HSE06+BSE run on monoclinic BrI2PZn3 (Pm) finished: refractive index at 589 nm including excitonic effects = 2.654
HSE06+BSE run on tetragonal CdCs2O4Zr (I-4) finished: refractive index at 589 nm including excitonic effects = 1.966
HSE06+BSE run on monoclinic Cl4KNaTl2 (P2/m), constrained to the KNaTl2Br4 lattice finished: refractive index at 589 nm including excitonic effects = 2.040
HSE06+BSE run on cubic perovskite potassium tantalate, +2.4% [110]/[001] shear strain finished: refractive index at 589 nm including excitonic effects = 2.374 [experiment: unstrained KTaO3 (cubic perovskite, Pm-3m): refractive index 2.24 (single crystal, paraelectric phase)]
HSE06+BSE run on sinoite (disilicon dinitride oxide), +4.5% biaxial strain parallel to (001), zero out-of-plane strain finished: refractive index at 589 nm including excitonic effects = 1.942 [experiment: unstrained Si2N2O (sinoite, Cmc21): refractive index 1.855 (at 589 nm, greatest principal value)]
HSE06+BSE run on cubic BeMg3Se4 (P-43m) finished: refractive index at 589 nm including excitonic effects = 2.463
HSE06+BSE run on cubic carbon (Fd-3m), +4.5% [110]/[001] shear strain finished: refractive index at 589 nm including excitonic effects = 2.518 [experiment: unstrained C (diamond cubic, Fd-3m): refractive index 2.382 (single crystal, at 1650 nm, spectroscopic ellipsometry)]
HSE06+BSE run on AlN (Fm-3m), +1.2% shear strain between [110] and [001] finished: refractive index at 589 nm including excitonic effects = 2.385 [experiment: unstrained AlN (P63mc): refractive index 2.15 (at 413.3 nm)]